{"compound": "Li3MoO3F3", "space_group": "No. 146", "system": "at 1.5 GPa", "method": "TASK", "calculated bandgap [eV]": 5.00}
{"compound": "TiW2O8", "space_group": "No. 164", "method": "N12", "calculated bandgap [eV]": 2.42}
{"compound": "MgO2", "space_group": "No. 205", "system": "-3% biaxial strain in the (001) plane, other dimensions held", "observed": "MgO2 (Pa-3): optical gap 4.41 eV (nanostructure, UV-Vis absorption)", "method": "M11", "calculated bandgap [eV]": 12.40}
{"compound": "LiGaS2", "space_group": "I-42d", "system": "on the lattice of LiAlS2", "observed": "unstrained LiGaS2 (orthorhombic Pna21): band gap 4.15 eV (single crystal, optical absorption)", "method": "hybrid DFT (HSE06)", "calculated bandgap [eV]": 4.29}
{"compound": "LiSmS2", "space_group": "R-3m", "method": "hybrid DFT (HSE06)", "calculated bandgap [eV]": 0.00}
{"compound": "Al2WO6", "space_group": "No. 162", "system": "at 7.5 GPa", "method": "DFT-PBEsol", "calculated bandgap [eV]": 2.50}
{"compound": "ordered Zr0.25Ti0.75", "space_group": "No. 63", "observed": "Zr0.25Ti0.75 (alloy, α (hcp), P63/mmc): band gap 0 eV (a metal, no gap)", "method": "DFT-PBEsol", "calculated bandgap [eV]": 0.00}
{"compound": "CsKSe", "space_group": "No. 216", "system": "on the lattice of CsKS", "method": "r2SCANh", "calculated bandgap [eV]": 2.89}
{"compound": "Rb2SiP2", "space_group": "No. 72", "method": "DFT-PBEsol", "calculated bandgap [eV]": 1.13}
{"compound": "Ta2Co", "space_group": "I4/mcm", "system": "+2% biaxial strain in the (110) plane, other dimensions held", "observed": "unstrained Ta2Co (C16, I4/mcm): band gap 0 eV (a metal, no gap)", "method": "hybrid DFT (HSE06)", "calculated bandgap [eV]": 0.00}
{"compound": "AgAu2TeSe3I", "space_group": "No. 8", "system": "+1.5% uniaxial strain along [001]", "method": "hybrid DFT (HSE06)", "calculated bandgap [eV]": 1.47}
{"compound": "FeSi-type PtAl", "system": "+2.4% uniaxial strain along [111]", "observed": "unstrained PtAl (P213): band gap 0 eV (a metal, no gap)", "method": "DFT-PBEsol", "calculated bandgap [eV]": 0.00}
{"compound": "TlIn3H4S4", "space_group": "P1", "method": "r2SCAN+D3(BJ)", "calculated bandgap [eV]": 1.66}
{"compound": "LiSrCuF6", "space_group": "No. 149", "system": "+2.25% uniaxial strain along [1-100], other dimensions held", "method": "PBEsol+DMFT", "calculated bandgap [eV]": 4.10}
{"compound": "scheelite ZrGeO4", "system": "at 10 GPa", "method": "DFT-PBEsol", "calculated bandgap [eV]": 4.12}
{"compound": "Cd2MgS2Te", "space_group": "No. 44", "method": "DFT (r2SCAN)", "calculated bandgap [eV]": 1.36}
{"compound": "BeHgCdS3", "space_group": "No. 44", "method": "DFT-PBEsol", "calculated bandgap [eV]": 0.92}
{"compound": "In3Al3As2Sb4", "space_group": "No. 156", "method": "SOGGA11", "calculated bandgap [eV]": 0.00}
{"compound": "Ta2Si", "space_group": "P-3m1", "system": "-3% biaxial strain in the (10-10) plane", "observed": "unstrained Ta2Si (I4/mcm): band gap 0 eV (metallic, no gap)", "method": "HISS", "calculated bandgap [eV]": 0.00}
{"compound": "CuAgAl2Br8", "space_group": "C2", "method": "DFT (LDA)", "calculated bandgap [eV]": 2.00}
{"compound": "CsMg4PAs2", "space_group": "No. 123", "system": "+2% biaxial strain in the (100) plane", "method": "DD-PBE0", "calculated bandgap [eV]": 2.22}
{"compound": "CsRbSn2O3", "space_group": "R-3m", "system": "-1.6% biaxial strain in the (10-10) plane", "method": "HISS", "calculated bandgap [eV]": 1.91}
{"compound": "ordered BeTe0.75S0.25", "space_group": "No. 6", "method": "HSE06+D3", "calculated bandgap [eV]": 2.25}
{"compound": "LaGe2TaO8", "space_group": "I-4", "method": "hybrid DFT (HSE06)", "calculated bandgap [eV]": 4.78}
{"compound": "Cu2CdSiSeTe3", "space_group": "No. 8", "system": "-3% uniaxial strain along [100]", "method": "HISS", "calculated bandgap [eV]": 1.74}
{"compound": "wurtzite MgTe", "observed": "band gap 3.49 eV (β, wurtzite, direct)", "method": "DFT (LDA)", "calculated bandgap [eV]": 2.12}
{"compound": "BaHfAs2O8", "space_group": "No. 12", "method": "DFT (LDA)", "calculated bandgap [eV]": 4.07}
{"compound": "ordered In0.5Ga0.5Te", "space_group": "No. 156", "system": "+1.2% biaxial strain in the (0001) plane", "method": "HSEsol", "calculated bandgap [eV]": 0.56}
{"compound": "wurtzite BP", "observed": "BP (F-43m): band gap 2.0 eV (298 K)", "method": "DFT-PBEsol", "calculated bandgap [eV]": 0.82}
{"compound": "YOs2P2", "space_group": "No. 139", "method": "r2SCAN+rVV10", "calculated bandgap [eV]": 0.00}
{"compound": "Cd2Hg2ZnS5", "space_group": "No. 160", "system": "-1.5% biaxial strain in the (0001) plane", "method": "DD-RSH-CAM", "calculated bandgap [eV]": 1.44}
{"compound": "Lu5InWO12", "space_group": "No. 1", "method": "hybrid DFT (HSE06)", "calculated bandgap [eV]": 4.34}